Calculated properties

* GeSiSn [P3̄m1], [112̄0], [11̄00] shear strain component = +5.4%: GGA-PBEsol (remark: without LO-TO splitting) top zone-centre optical mode 416 cm-1
* B₃N₂P [P3m1]: SCAN (remark: doubtful: the gap is so narrow that the bands may be crossed or inverted) calculated band gap Eg 0.11 eV
* C₂MoTi [R3m]: BLYP formation enthalpy -0.58 eV atom⁻¹
* ordered In₀.₂₅Ga₀.₇₅P₀.₅As₀.₅ [R3m]: r²SCAN calculated band gap Eg 0.63 eV
* MgC₂ (magnesium acetylide) [P4₂/mnm], ε_biax = -0.5% in the (001) plane: PET-OMat-S (machine-learned potential) atomic volume 12.9 Å3/atom
* C₃Si₂Ti [P6₃mc], uniaxial strain ε = +3% along [0001]: r²SCAN atomic volume 11.5 Å3/atom
* HfO₂Sc [P6₃/mmc]: GGA-PBEsol bulk resistivity at room temperature 32.3 μΩ cm
* CoFeNi₄Ta₂ [Cmmm]: PBEsol+SOC total magnetic moment per atom 0.28 Bohr magnetons per atom
* phi-AgIn₂ [I4/mcm]: TM atomic volume 21.6 Å3/atom; vs measured: volume 22.17 Å³/atom (diffraction)
* GaSiCN [P3m1]: GGA-PBEsol Debye temperature from elastic wave velocities 816.3 K
* Al₇Pt [P2/m]: r²SCAN λep 0.474, electron MFP at 300 K 11.69 nm
* ilmenite cadmium metastannate [R3̄]: r²SCAN+D3(BJ) lowest zone-center optical phonon frequency (negative if imaginary) 110.8 cm-1, direction-averaged optical dielectric constant 4.308, direction-averaged n(0) 2.075
* MnPt [R3̄m]: HSE06 (remark: not the ground state; doubtful) calculated band gap Eg 0.00 eV; vs measured: MnPt (P4/mmm): band gap 0 eV (metallic, no gap)
* Cd5S4Se [Cm], +3% uniaxial strain along [010]: r²SCAN atomic volume 26.2 Å3/atom
* rocksalt zirconium carbide, ε_biax = -1.5% in the (110) plane: MS2 calculated band gap Eg 0.00 eV
* CMoSe₂Ta [P3m1]: r²SCAN+D3(BJ) formation enthalpy -0.64 eV atom⁻¹
* Sc8Zr2ZnHg [I4/mmm]: r²SCAN atomic volume 23.1 Å3/atom
* tiemannite (mercury selenide), ε_biax = +1% in the (110) plane: PBEsol+D3 strain energy 0.970 meV/atom, mean in-plane stress σ∥ (positive = tensile) 0.678 GPa
* AgLiS₄Sc₂ [I4̄]: AM05 formation enthalpy -1.28 eV atom⁻¹
* CdHgZn2S4 [Cm], at 6 GPa: MS0 atomic volume 20.9 Å3/atom
* ordered Rb₀.₅Cs₀.₅YSe₂ [P6̄m2]: r²SCAN+D3(BJ)+SOC atomic volume 31.0 Å3/atom
* Cu₃Nb [Pm3̄m]: rVV10 formation enthalpy 0.32 eV atom⁻¹
* wolframite-type ScTaO4 [P2/c]: TASK calculated direct gap Eg,dir 5.216 eV
* CuBC₄N₄ (copper(I) tetracyanoborate) [P4̄3m], uniaxial strain ε = -3% along [001]: MACE-MPA-0 (machine-learned potential) atomic volume 15.4 Å3/atom
* CuTiY [P4/nmm]: LDA (remark: doubtful: it includes the strain energy of another functional's geometry) formation enthalpy -0.05 eV atom⁻¹
* BaCN2 [R-3m], -1% biaxial strain in the (0001) plane: HSE06 strain perpendicular to the (0001) plane 0.808 %
* Heusler Co₂MnSn: HSE12s calculated band gap Eg 0.00 eV
* Nb5Cu [Cmmm], on the lattice of V5Cu: GGA-PBEsol density of states within about 0.2 eV of the Fermi energy 0.765 states/eV per atom
* GeH (germanium monohydride) [R3̄m]: HSE06+D3 (remark: doubtful: it relaxed to a cell whose proportions differ from the given one's by over 8%) calculated band gap Eg 1.81 eV
* β-arsenic telluride: r²SCAN+D3(BJ) atomic volume 28.0 Å3/atom; vs measured: As2Te3 (C2/m): volume 28.35 Å³/atom (300 K, diffraction)
* half-Heusler CaLiP: PET-OMAD-S (machine-learned potential) polycrystalline longitudinal sound velocity 5.787 km/s, polycrystalline shear wave velocity 2.796 km/s, Debye temperature from elastic wave velocities 333.1 K
* AlKSSe [C2]: GGA-PBEsol compression modulus 14 GPa